Calculated properties

PtCo3N [Pm-3m], (001) plane strained biaxially by +2% | HSE12 | largest spin moment on one atom 2.134 μB
Al4Ga3Ba [P4/mmm] | HSE12 | density of states within about 0.2 eV of the Fermi level 0.182 states/eV per atom
LiKGeCl6 [F-43m] | mTASK | theoretical band gap 3.6 eV
Ni2RhTa [I4/mmm] | rMS-RPBEl (remark: doubtful: the average over energy may be far from the value at the Fermi level itself, and can even change the other way) | density of states within about 0.2 eV of the Fermi level 0.837 states/eV per atom
GaPdTiLi [F-43m] | SOGGA | static permittivity 30
TaRbF6 [Fm-3m] | PBEsol (remark: without LO-TO splitting) | top optical phonon 685 cm⁻¹
Ti6O [P-31m], under uniaxial strain of +3.6% in the [0001] direction | r2SCAN | lattice constant a 5.065 Å | lattice constant c 4.897 Å | density 4.628 g/cm³ | mean distance to the nearest neighbour 2.104 Å | shortest distance from O to its first shell of neighbours 2.104 Å | longest distance from O to its first shell of neighbours 2.104 Å [experimental value: unstrained Ti6O (P-31m): a = 5.13, c = 4.74 Å (diffraction)]
Na2Pd3O4 [Immm], -1% uniaxial strain along [001] | PBEsol (remark: without LO-TO splitting) | top optical phonon 567 cm⁻¹